Simulation summary

## bismuth manganese oxide (BiMnO3) in C2/c, #15
rVV10 results
formation enthalpy: -1.59 eV/atom

## CuLaOTe in P4/nmm, #129
r2SCAN+D3 results
formation enthalpy: -2.10 eV/atom

## sodium indium telluride (NaInTe2) in I4/mcm, #140
rev-vdW-DF2 results
average volume per atom: 30.9 Å^3/atom
measured: volume = 31.53 Å³/atom (diffraction)

## wurtzite GaN in P63mc
r2SCAN+rVV10 results
formation enthalpy: -0.71 eV/atom
measured: formation enthalpy = -130 kJ/mol (a quantity whose measured values have been debated)

## rutile NiF2 in P42/mnm
r2SCAN0 results
spin contribution to the Ni magnetic moment: 1.78 μB
measured: ordered moment = 2 μB (rutile, for Ni)

## PrScO3 in Pnma
LDA results
total (electronic + ionic) dielectric constant: 23.6
measured: PrScO3 (Pnma): static permittivity = 29 (film, along b, microwave microscopy)

## α-LiO4PZn
BLYP results
lattice parameter a: 17.635 Å
cell parameter along the b axis: 9.955 Å
unit-cell edge length c: 17.511 Å
β angle: 111.06 degrees

## K3CdB5O10 in P21/c
revPBE+D3 results
average volume per atom: 14.1 Å^3/atom
measured: volume = 13.75 Å³/atom (296 K, diffraction)

## gadolinium silicide (GdSi) in Pnma, #62
r2SCAN+rVV10 results
formation enthalpy: -0.86 eV/atom

## rutile SnO2 in P42/mnm
r2SCAN results
longitudinal acoustic velocity (vL): 7.01 km/s
shear sound velocity: 3.78 km/s
Debye temperature θD: 533 K
measured: longitudinal speed of sound = 6.91 km/s (polycrystal, ultrasonic), transverse speed of sound = 3.75 km/s (polycrystal, ultrasonic), Debye temperature = 563 K (rutile)

## lithium barium tantalum oxide (LiBa4Ta3O12) in P63mc, #186
r2SCAN+D4 results
lattice parameter a: 5.787 Å
unit-cell edge length c: 19.102 Å
measured: a = 5.802, c = 19.085 Å (diffraction)

## CsErZnTe3 in Cmcm
revPBE results
formation enthalpy: -1.11 eV/atom

## B1 MgS
HSE06 results
transverse optical phonon frequency at the Γ point: 233 cm^-1
measured: zone-centre TO phonon = 251 cm⁻¹ (NaCl type)

## cesium silver bismuth bromide (Cs2AgBiBr6) in Fm-3m, #225, lattice parameters and atomic positions from r2SCAN+rVV10
r2SCAN0 results
calculated VBM–CBM gap: 2.97 eV
measured: band gap = 2.05 eV (cubic double perovskite, powder, UV-Vis absorption)

## B2 IrAl in Pm-3m
HSE06+D3 results
lattice parameter a: 2.948 Å
measured: a = 2.987 Å (B2, Ir-rich, nominal 49 at.% Al, powder metallurgy alloy, XRD)

## Cs2CrO4 in Pnma
HSE06+D3 results
calculated VBM–CBM gap: 4.80 eV

## tin arsenide (Sn4As3) in R-3m, #166
HSE06 results
remark: without LO-TO splitting
maximum zone-center phonon frequency (no LO-TO splitting): 175 cm^-1
measured: Sn4As3 (R3m): highest zone-centre phonon = 178 cm⁻¹ (single crystal, polarized Raman)

## alpha-spodumene (AlLiO6Si2)
r2SCAN+D4 results
rigidity modulus μ of the isotropic aggregate: 86.8 GPa
orientation-averaged Young's modulus: 218 GPa
ν (polycrystalline): 0.257
elastic stiffness constant C11: 234 GPa
elastic stiffness constant C12: 99.6 GPa
elastic stiffness constant C13: 108 GPa
measured: shear modulus = 72 GPa (spodumene, single crystal, 298 K, isotropic average), Poisson's ratio = 0.26 (spodumene, isotropic Voigt-Reuss-Hill average from single-crystal elastic constants); AlLiO6Si2 (keatite type, P41212): Young's modulus = 118 GPa (ceramic)

## cubic NiO
HSE06 results
rigidity modulus μ of the isotropic aggregate: 108 GPa
orientation-averaged Young's modulus: 276 GPa
ν (polycrystalline): 0.283
elastic stiffness constant C11: 390 GPa
elastic stiffness constant C12: 123 GPa
elastic stiffness constant C13: 123 GPa
measured: shear modulus = 90.8 GPa (at 298 K, from the elastic constants), Young's modulus = 220 GPa (298 K, fully dense), Poisson's ratio = 0.28 (single crystal, 298 K), C11 = 344.6 GPa (bunsenite, single crystal, 298 K), C12 = 125 GPa (298 K, ultrasonic)

## cubic BaO3Zr, single point on the r2SCAN geometry
evGW0 results
calculated VBM–CBM gap: 5.40 eV
measured: band gap = 4.76 eV (cubic perovskite, UV-visible transmittance)

## B3NaO5 in P21/c, #14
B3LYP results
average volume per atom: 11.5 Å^3/atom
measured: volume = 11.12 Å³/atom (diffraction)

## sodium tungsten oxide (Na2W2O7) in Cmce, #64
B3LYP results
high-frequency dielectric constant: 2.93

## AsK3S11Ta2 in Cc, #9
vdW-DF3-opt2 results
lattice parameter a: 14.275 Å
cell parameter along the b axis: 12.328 Å
unit-cell edge length c: 9.427 Å
β angle: 100.26 degrees

## tetragonal KN3 in I4/mcm, #140
HSEsol results
calculated smallest direct band-gap energy Eg,dir: 5.53 eV

## V4O7 in P-1
revPBE+D3 results
net spin moment: 0.55 μB per atom

## Bi7F11O5 in C2, #5
PBE+D3 results
calculated VBM–CBM gap: 3.95 eV
measured: band gap = 4.05 eV (UV-vis diffuse reflectance)

## zirconium chloride (ZrCl4) in P2/c, #13
BEEF-vdW results
formation enthalpy: -1.97 eV/atom
measured: formation enthalpy = -980.5 kJ/mol (single crystal, 298 K)

## AlBO4Pb in Pnma, #62
MS2 results
compression modulus: 85 GPa

## dysprosium copper germanide (DyCuGe) in P63mc, #186
revPBE+D3 results
lattice parameter a: 4.216 Å
unit-cell edge length c: 6.963 Å
measured: a = 4.231, c = 7.179 Å (polycrystal, 300 K, powder XRD)

## Gd-Pt compound GdPt2 in Fd-3m, #227
BLYP results
average volume per atom: 20.3 Å^3/atom
measured: volume = 18.54 Å³/atom (diffraction)

## europium tungsten oxide (EuWO4) in I41/a, #88
r2SCAN+rVV10 results
spin contribution to the Eu magnetic moment: 6.63 μB
spin contribution to the W magnetic moment: 0.07 μB

## rock-salt CaO in Fm-3m, #225
revPBE results
rigidity modulus μ of the isotropic aggregate: 69.5 GPa
orientation-averaged Young's modulus: 168 GPa
ν (polycrystalline): 0.212
elastic stiffness constant C11: 181 GPa
elastic stiffness constant C12: 55.3 GPa
elastic stiffness constant C13: 55.3 GPa
measured: shear modulus = 76.1 GPa (lime, polycrystal, 298 K, 98% dense, ultrasonic interferometry), Young's modulus = 200 GPa (ceramic), Poisson's ratio = 0.21 (lime), C11 = 224 GPa (lime, single crystal, 298 K), C12 = 57.67 GPa (single crystal, 300 K, resonant ultrasound spectroscopy)